First-principles data

tetragonal thallium selenoiodide (P4/mnc, no. 128) / r2SCAN+D3 / unit cell dimension a: 9.186 angstrom / lattice parameter c: 9.747 angstrom [measured: a = 9.178, c = 9.675 Å (diffraction)]